First-principles data

DFT-r2SCAN predicts that η-AuSn4 [Ccce] has a lattice parameter along the a axis of 6.492 Å, a b-axis lattice constant of 12.04 Å, a unit cell dimension c of 6.536 Å, a crystal density of 8.737 g/cc, an average nearest-neighbor distance of 2.892 Å and a minimum nearest-neighbour distance of 2.892 Å. When it is measured, a = 6.547, b = 11.757, c = 6.496 Å (X-ray diffraction, on the paper's own axes). When AuSn4 (Aea2) is measured, the density is 8.931 g/cm³ (297.8 K, specific gravity of alloy at this composition).
DFT-PBE gives normal spinel MgAl2O4 a lattice parameter along the a axis of 8.166 Å. As measured, it has a = 8.084 Å (spinel).
DFT-PBEsol predicts that orthorhombic HfN [Immm] has a lattice parameter along the a axis of 3.172 Å, a b-axis lattice constant of 3.176 Å, a unit cell dimension c of 4.492 Å, a crystal density of 14.12 g/cc, an average nearest-neighbor distance of 2.244 Å and a mean interatomic distance between hafnium and its 6 nearest neighbouring atoms of 2.245 Å. Experimentally, HfN (fcc, Fm-3m) has a density of 13.84 g/cm³ (theoretical density).
r²SCAN+D3(BJ) gives an I atom occupying a Se lattice site (3-fold site) in antimonselite (Sb2Se3) (site fraction 1/24) a lattice parameter along the a axis of 12.03 Å, a b-axis lattice constant of 4.049 Å, a unit cell dimension c of 11.62 Å, a ⟨dNN⟩ (dopant site, 3-fold coordination) of 3.161 Å and a relative change in volume per atom of 2.118 %.
DFT-r2SCAN gives an Ag atom occupying a Mn lattice site in MnAl2O4 spinel [Fd-3m] (site fraction 1/8) a lattice parameter along the a axis of 8.207 Å, a ⟨dNN⟩ (dopant site, 4-fold coordination) of 2.145 Å and a relative change in volume per atom of 0.669 %.
DFT-PBE gives P substituting for Ge (next to 3 Ge and 1 Si) in SiGe [Imm2] (under -1% of biaxial strain in the (001) plane ({10-10} on the underlying hexagonal axes), 1 in 16) a lattice parameter along the a axis of 3.913 Å, a b-axis lattice constant of 12.92 Å, a unit cell dimension c of 6.899 Å, a ⟨dNN⟩ (dopant site, 4-fold coordination) of 2.409 Å and a relative change in volume per atom of 0.273 %.
DFT-r2SCAN predicts that rock-salt SrSe [Fm-3m] has a lattice parameter along the a axis of 6.278 Å. Experimentally, SrSe (Fm-3m) has a = 6.24 Å (NaCl type).
DFT-r2SCAN predicts that Ge2Sb2Te5 [Cm] has a lattice parameter along the a axis of 13.56 Å, a b-axis lattice constant of 6.065 Å, a unit cell dimension c of 9.588 Å, a crystal density of 5.951 g/cc, an average nearest-neighbor distance of 2.816 Å and a cell angle beta (conventional cell) of 133.4 degrees. When Ge2Sb2Te5 (phase not stated) is measured, the density is 6.15 g/cm³ (approximate).
DFT-r2SCAN gives cubic Li2AgIn [F-43m] a lattice parameter along the a axis of 6.535 Å. Experimentally, Li2AgIn (F-43m) has a = 6.58 Å (X-ray powder diffraction).
DFT-PBEsol gives tetragonal AgCuIn4 [I422] a lattice parameter along the a axis of 6.760 Å, a unit cell dimension c of 5.334 Å, a crystal density of 8.593 g/cc, an average nearest-neighbor distance of 2.806 Å and a minimum nearest-neighbour distance of 2.667 Å.
DFT-r2SCAN gives an In atom occupying a Zn lattice site (next to 1 S and 3 Se) in trigonal ordered ZnS0.5Se0.5 [P3m1] (site fraction 1/18) a lattice parameter along the a axis of 3.921 Å, a unit cell dimension c of 6.498 Å, a ⟨dNN⟩ (dopant site, 4-fold coordination) of 2.658 Å and a relative change in volume per atom of 2.447 %.
DFT-r2SCAN predicts that Ba2ZrSnO6 [P4/mmm] has a lattice parameter along the a axis of 4.182 Å, a unit cell dimension c of 8.302 Å, a crystal density of 6.639 g/cc, an average nearest-neighbor distance of 2.246 Å and a mean interatomic distance between zirconium and its 6 nearest neighbouring atoms of 2.094 Å.